Compound; Symmetry; System; Method; Remark; Result; experimental value
AuCuAl2; P3m1; -; PBE; -; average vF 8.513 10⁵ m/s; -
LaZn; Pm-3m; -; PBEsol; -; "D_calc 6.761 g/cm3; mean NN distance 3.194 angstrom; cell parameter a 3.688 angstrom; Zn-site bond length averaged over the 8 nearest neighbours 3.194 angstrom"; a = 3.76 Å (B2)
rhombohedral Sb; R-3m; +2% biaxial strain in the (0001) plane; optB88-vdW; -; "energy relative to the unstrained structure 6.985 meV atom⁻¹; mean in-plane stress σ∥ (positive = tensile) 1.708 GPa"; -
hcp lutetium; -; +2% (0001) biaxial strain; r²SCAN; -; "basal-plane ρλ 15.73 10⁻¹⁶ Ω m²; ρ × λ parallel to the c axis 6.151 10⁻¹⁶ Ω m²; energy relative to the unstrained structure 8.157 meV atom⁻¹; mean in-plane stress σ∥ (positive = tensile) 2.197 GPa"; -
As2BGa; R3m; -; PBEsol; -; "c33 225.6 GPa; c44 58.39 GPa; νH 0.216; HV (empirical estimate) 9.727 GPa; polycrystalline longitudinal elastic wave velocity vl 5.782 km/s; vt (polycrystal) 3.481 km/s"; -
F3Mg3N; Pm-3m; -1.2% (111) biaxial strain; PBEsol; -; "lowest zone-center optical phonon frequency (negative if imaginary) 188.9 cm^-1; average lattice thermal conductivity at room temperature 18.54 W/m-K; lattice thermal conductivity perpendicular to the c axis at room temperature 18.18 W/m-K; phonon thermal conductivity along the c-axis at room temperature 19.27 W/m-K; directionally averaged lattice thermal conductivity at room temperature without isotope scattering 19.10 W/m-K"; -
Be2C; Fm-3m; +0.8% uniaxial strain along [111]; rSCAN; -; V/N 7 A^3/atom; unstrained Be2C (Fm-3m): volume 6.77 Å³/atom (diffraction)
ClFK2; P4/mmm; -; PBE; doubtful: the cell and its end members may not have kept one structure; formation energy referenced to the Fm-3m phases of KCl and KF 94.48 meV atom⁻¹; -
D022 niobium trialuminide; -; -2% axial strain in the [110] direction; PBEsol; -; lowest zone-center optical phonon frequency (negative if imaginary) 175.0 cm^-1; -
ordered AlAs0.5P0.5; R-3m; -; PBEsol; -; E_f -0.3 eV atom⁻¹; -
rock-salt SrTe; Fm-3m; +2.4% biaxial strain in the (111) plane; PBEsol; -; "cell parameter a 6.664 angstrom; D_calc 4.838 g/cm3; mean NN distance 3.332 angstrom; shortest Sr nearest-neighbour distance 3.332 angstrom; longest Sr bond length in the first coordination shell 3.332 angstrom; εzz (z normal to the (111) plane) -2.262 %"; "unstrained SrTe (cF8, Fm-3m): a = 6.66 Å; unstrained SrTe (rock-salt, Fm-3m): density 4.83 g/cm³"
AgLaSb2; P4/nmm; -; PBE+SOC; -; calculated E_gap 0.0 eV; band gap 0 eV (a metal, no gap)
HfN2Nb; P-6m2; -; r²SCAN; -; electrical resistivity at 300 K 35 uOhm cm; -
zinc-blende boron phosphide; -; at p = 2 GPa; PBE+D4; -; V/N 11 A^3/atom; BP (F-43m) at ambient pressure: volume 11.68 Å³/atom (diffraction)
AgAlS2; P3m1; -; r²SCAN; -; V/N 18 A^3/atom; volume 18.14 Å³/atom (diffraction)
C; Fd-3m; +2% biaxial strain in the (001) plane, other dimensions held; PBEsol; -; calculated E_gap 3.4 eV; unstrained C (diamond, Fd-3m): band gap 5.47 eV (300 K)
KTaO3; Pm-3m; +2.4% biaxial strain in the (001) plane, other dimensions held; PBEsol; -; "energy relative to the unstrained structure 21.79 meV atom⁻¹; mean in-plane stress σ∥ (positive = tensile) 10.98 GPa"; -
cesium hexachlorogermanate; Fm-3m; -; PBEsol; -; lowest zone-center optical phonon frequency (negative if imaginary) 50.01 cm^-1; -
GaGeHSr; P3m1; +3% (0001) biaxial strain; PET-MAD-S 1.6 (machine-learned potential); -; V/N 20 A^3/atom; -
orthorhombic silicon disulfide; Ibam; -; PBE+D3(BJ); -; "GH 7.79 GPa; E_VRH 20.32 GPa; νH 0.305"; -
Al2CoCu; Fm-3m; -; PBEsol; -; "c44 120.4 GPa; direction-averaged Drude plasma frequency 6.208 eV; directionally averaged resistivity–mean free path product 7.896 10⁻¹⁶ Ω m²; νH 0.310; polycrystalline longitudinal elastic wave velocity vl 6.473 km/s; vt (polycrystal) 3.394 km/s"; -
wurtzite indium phosphide; P63mc; -; WC; -; calculated smallest direct gap 0.598 eV; InP (P63mc): band gap 1.42 eV (nanostructure, 300 K, photoluminescence)
wurtzite magnesium selenide; -; at p = 1.5 GPa; PBEsol; doubtful; phonon thermal conductivity along the c-axis at room temperature 15.68 W/m-K; -
gold; Fm-3m; +2% (001) biaxial strain; PET-OMat-S (machine-learned potential); -; V/N 18 A^3/atom; unstrained Au (Fm-3m): volume 16.88 Å³/atom (293 K, diffraction)
fcc sodium; -; -; r²SCAN; -; "DOS near EF (about ±0.2 eV) 0.447 states/eV per atom; average vF 11.08 10⁵ m/s; direction-averaged Drude plasma frequency 6.109 eV; directionally averaged resistivity–mean free path product 14.31 10⁻¹⁶ Ω m²; total energy with respect to the body-centered cubic phase -4.02 meV atom⁻¹"; Na (Im-3m): plasma energy 5.91 eV (from optical plasma edge, core polarisation neglected)
SnSi3; P3m1; -1.6% biaxial strain in the (0001) plane; PBEsol; -; V/N 23 A^3/atom; -
ordered Cs0.5K0.5HF2; I422; -; PET-MAD-S 1.6 (machine-learned potential); -; highest zone-center phonon frequency of the computed cell 1498 cm^-1; -
B2 cobalt aluminide; -; -; LDA; -; "DOS near EF (about ±0.2 eV) 0.417 states/eV per atom; average vF 3.099 10⁵ m/s; direction-averaged Drude plasma frequency 4.109 eV; directionally averaged resistivity–mean free path product 16.51 10⁻¹⁶ Ω m²"; -
Cu2MoTi; P4mm; -; MACE-MPA-0 (machine-learned potential); -; E_f 0.0 eV atom⁻¹; -
HgSe2TeZn2; P3m1; -; PET-OMAD-S (machine-learned potential); -; V/N 26 A^3/atom; -
rhombohedral aluminum carbide; -; -; PBEsol on HSE06 bands + spin-orbit coupling; -; "mean mobility of electrons over crystal directions at room temperature 248.7 cm2/V·s; ab-plane electron mobility μe at room temperature 309.3 cm2/V·s; electron mobility (∥ c, 300 K) 127.5 cm2/V·s; electron mobility μn (avg. in strained plane, T = 300 K) 309.3 cm2/V·s; electron mobility perpendicular to the strained plane at room temperature 127.5 cm2/V·s; one-third of the trace of the hole mobility tensor at room temperature 22.49 cm2/V·s"; -
epsilon-iron monosilicide; -; at p = 12 GPa; MS2; -; calculated E_gap 0.6 eV; FeSi (cubic B20, P213) at ambient pressure: band gap 0.07 eV (single crystal, infrared reflectivity)